| crystal | symmetry | case | observed | theory | remark | result |
|---|---|---|---|---|---|---|
| Au5AgO4 | C2/m | - | - | r2SCAN | - | mean separation ⟨d⟩ between silver and its 2 closest neighbors 2.093 Å; mean separation ⟨d⟩ between gold and its 2 closest neighbors 2.018 Å |
| In6Rh5 | Immm | - | - | MS-PBEl | doubtful: it includes the strain energy of another functional's geometry | ΔE_f -0.42 eV per atom |
| FeB | Cmcm | (100) surface, 8.5 Å film | - | HSE06 | - | density of states within about 0.2 eV of the Fermi energy 0.233 states/eV per atom; spin polarization P close to the Fermi level 2.09 %; maximum atom-resolved spin moment 2.690 μ_B |
| ordered ZnP0.5SbAs0.5 | Cc | - | - | PET-OMAD-S (machine-learned potential) | - | bulk modulus B 57 GPa |
| Pd5Co5Fe2 | C2/m | - | - | PBEsol | - | net magnetization 1.35 μ_B/atom |
| W3LuLaO12 | Cc | - | - | r2SCAN | - | mean separation ⟨d⟩ between lanthanum and its 8 closest neighbors 2.490 Å; mean separation ⟨d⟩ between lutetium and its 8 closest neighbors 2.353 Å |
| Ta2HfC2 | Immm | (010) face, 8.6 Å thick film | - | HSE06 | doubtful: it includes the strain energy of another functional's geometry | surface energy per unit area 2.37 J/m² |
| ordered In0.375Ga0.625P0.25As0.75 | C2 | neutral gallium antisite on the indium site (Ga_In) (next to 3 As and 1 P), pure-element reservoirs, 32-atom supercell | - | LDA | doubtful: it includes the strain energy of another functional's geometry | formation energy E_f -0.19 eV |
| Mo4WNb3 | P4/mmm | - | - | revTPSS | - | ΔE_f -0.11 eV per atom |
| Cu2AgPS4 | Pmn21 | manganese substituting for phosphorus (Mn_P), 1/4 substitution | - | HSE12s | - | theoretical max. energy gap near E_F 1.840 eV; theoretical gap between the highest occupied and lowest unoccupied levels 0.327 eV; total spin moment m_s of the cell 2 μ_B; maximum atom-resolved spin moment 4.061 μ_B |
| GeSbSe3 | R-3 | - | - | TASK | - | harmonic mean of the directional hole effective masses 0.578 m_e |
| Al3Ga2BAs6 | Cm | zinc substituting for aluminum (Zn_Al) (site 3 of 3), 1/18 substitution | - | optPBE-vdW | - | theoretical max. energy gap near E_F 0.538 eV; theoretical gap between the highest occupied and lowest unoccupied levels 0.000 eV |
| CsRbAgAuSSe | P1 | - | - | PBEsol | doubtful: it relaxed to a cell whose proportions differ from the given one's by over 8% | atomic volume 36.3 Å^3/atom |
| Hf4ZrS5Se5 | Cm | - | - | mBEEF | doubtful | effective mass of electrons 0.61 m_e |
| AlB2 | P6/mmm | (11-20) surface, 7.5 Å film | - | vdW-DF3-opt2 | - | theoretical E_gap 0.00 eV |
| wurtzite-stannite Cu2MgSiS4 | - | chromium substituting for copper (Cr_Cu), 1/8 substitution | - | r2SCAN+rVV10 | - | total spin moment m_s of the cell 5 μ_B; maximum atom-resolved spin moment 3.913 μ_B |
| NiCo2Fe13 | P4/mmm | palladium substituting for cobalt (Pd_Co) (site 1 of 2), 1/4 substitution | - | r2SCAN+rVV10 | doubtful: it includes the strain energy of another functional's geometry | energy of substitution 0.47 eV |
| SnNiCuAg | Ama2 | (010) face, 8.9 Å thick film | - | r2SCAN | - | surface energy per unit area 0.85 J/m² |
| Pd2CoFe | I4/mmm | (100) face, 5.6 Å thick film | - | PET-OMat-S (machine-learned potential) | - | surface energy per unit area 1.86 J/m² |
| wurtzite GaN | - | hafnium substituting for gallium (Hf_Ga), 1/18 substitution | - | mBJ | doubtful | extinction coefficient at 193 nm 0.783 |
| Sc3Cu2Zn3 | P-62m | - | - | LDA | - | density of states within about 0.4 eV of the Fermi energy 0.826 states/eV per atom |
| ZnO2 | Pa-3 | (110) surface, 5.2 Å film | - | PBEsol | - | valence band maximum below the vacuum level 5.20 eV |
| IrTa | P4/mmm | - | - | PBEsol | - | elastic constant C13 220.5 GPa; elastic constant C33 502.1 GPa; elastic constant C44 150.6 GPa; ν_H 0.322; polycrystalline longitudinal sound velocity 4.821 km s⁻¹; polycrystalline shear wave velocity 2.472 km s⁻¹ |
| CrMnAl | I4mm | - | - | PBEsol+DMFT | - | largest persistent d-electron local moment in the paramagnet 0.165 μ_B; largest instantaneous d-shell magnetic moment 1.965 μ_B; quasiparticle mass renormalization 1.327 |
| Cu2Ni2Ru | R-3m | (10-11) face, 4.4 Å thick film | - | r2SCAN | - | density of states within about 0.2 eV of the Fermi energy 1.270 states/eV per atom |
| ordered Sc0.2In0.8N | Cm | - | - | PET-OMAD-S (machine-learned potential) | - | ΔE_f -0.35 eV per atom |
| TiTe2 | R-3m | ultrathin sheet, N = 2 layers | TiTe2 (1T-CdI2 type, P-3m1): work function = 5.5 eV ((001) face, very-low-energy electron diffraction) | LDA | - | work function Φ 5.17 eV |
| HfZrCu3 | Cmcm | (001) surface, 8.4 Å film | - | PET-MAD-S 1.6 (machine-learned potential) | - | surface energy per unit area 1.96 J/m² |
| Co3Rh3WTi | P-4m2 | neutral vacancy on the cobalt sublattice (V_Co) (next to 4 Co, 4 Rh and 4 W), pure-element reservoirs, 32-atom supercell | - | PBEsol | - | formation energy E_f 2.48 eV |
| ordered LaP0.2As0.8 | Immm | (010) face, 12.2 Å thick film | - | vdW-DF3-opt1 | doubtful: it includes the strain energy of another functional's geometry | surface energy per unit area 0.76 J/m² |
| Bi2O2Se | C2/c | (001) face, 11.5 Å thick film | - | GW (G₀W₀@PBEsol) | - | theoretical E_gap 2.92 eV |
| Sb2Si2O7 | C2/m | - | - | evGW@r2SCAN | - | theoretical E_gap 4.35 eV |